DFT results

## C18H4F4N4S4 in P-1, under 1 GPa
rVV10 results
V/N: 11.3 Å³/atom
experiment: C18H4F4N4S4 (P-1) at ambient pressure: volume 12.15 Å³/atom (93 K, diffraction)

## AgIn2BiSe2 in I-4m2
PET-MAD-S 1.6 (machine-learned potential) results
V/N: 31.3 Å³/atom

## Sr2BiI in P4/mmm
PET-OMat-S (machine-learned potential) results
V/N: 40.2 Å³/atom

## HfNi4S4 in I-42m
SevenNet-l3i5 (machine-learned potential) results
V/N: 16.5 Å³/atom

## LaCoGa6 in P4/mmm
HSE06 results
V/N: 18.0 Å³/atom

## Ag3NbO4 in I-42m
PBEsol results
V/N: 15.8 Å³/atom

## Mg2Zn3S2Se3 in Imm2
PBEsol results
V/N: 22.4 Å³/atom

## BaCdBiCl in P4/nmm
SevenNet-l3i5 (machine-learned potential) results
V/N: 31.9 Å³/atom

## LiAsO2 (lithium metaarsenite) in P4/nmm
PBEsol results
V/N: 11.0 Å³/atom

## ScTi4Tl5 in P4/mmm
PBEsol results
V/N: 19.7 Å³/atom

## NaBaSrO6At in F-43m
r²SCAN results
V/N: 14.8 Å³/atom

## Sr2MoO5 in I4mm
r²SCAN results
V/N: 16.3 Å³/atom

## Ba2Si3O8 (dibarium trisilicate) in P2_1, ε_biax = -0.75% in the (001) plane
r2SCAN+D3(BJ)-ATM results
V/N: 15.4 Å³/atom
experiment: unstrained Ba2Si3O8 (P21): volume 15.67 Å³/atom (diffraction)

## BaCaPb in Pnma, under 2 GPa
r²SCAN results
V/N: 36.5 Å³/atom

## Ag2MnSeO6 in R3
PBEsol results
V/N: 11.7 Å³/atom

## NiAgCu2 in P2/m
r²SCAN results
V/N: 12.7 Å³/atom

## In5AlN4P2 in R3
PBEsol results
V/N: 17.4 Å³/atom

## Ga4Se3S in Cm, Cm ordered phase, 50% dissimilar pairs
r2SCAN+D3(BJ) results
V/N: 23.8 Å³/atom

## ZnAg2C2O6 in P-3
r2SCAN+rVV10 results
V/N: 11.7 Å³/atom

## U2PN2 in I4/mmm
LDA results
remark: doubtful
V/N: 14.1 Å³/atom

## Ti2PtAl3 in R-3m
HSE06 results
V/N: 15.5 Å³/atom

## SnC2O4 (tin oxalate) in C2/c, ε_biax = -1% in the (001) plane
rev-vdW-DF2 results
V/N: 13.3 Å³/atom

## Zr2PtNiSi4 in Cmc21, +1.5% biaxial strain in the (001) plane
PET-MAD-S 1.6 (machine-learned potential) results
V/N: 16.1 Å³/atom

## Ba2PtFeZn6 in Fm-3m, under 2 GPa
PBEsol results
V/N: 21.2 Å³/atom

## Fe3Rh2PtNi2 in Cm
PET-OMat-S (machine-learned potential) results
V/N: 12.8 Å³/atom

## CsIBr in Cm, Cm order with 100% unlike pairs
r²SCAN results
V/N: 53.4 Å³/atom

## HfSe in Cmcm
PET-OMat-S (machine-learned potential) results
V/N: 19.3 Å³/atom

## Sc3TiSn2N2 in P3m1, ε_biax = +1.6% in the (0001) plane
HSE06 results
V/N: 16.5 Å³/atom

## Sc2TaMn2 in Cmmm
MACE-MPA-0 (machine-learned potential) results
V/N: 17.5 Å³/atom

## Cs2KCoC6N6 in Fm-3m
rSCAN results
V/N: 23.6 Å³/atom

## Co2B (dicobalt boride) in I4/mcm, under 7.5 GPa
r²SCAN results
V/N: 8.4 Å³/atom
experiment: Co2B (I4/mcm) at ambient pressure: volume 8.85 Å³/atom (diffraction)

## Ca2CuGe2 in C2/m
PBEsol results
V/N: 20.7 Å³/atom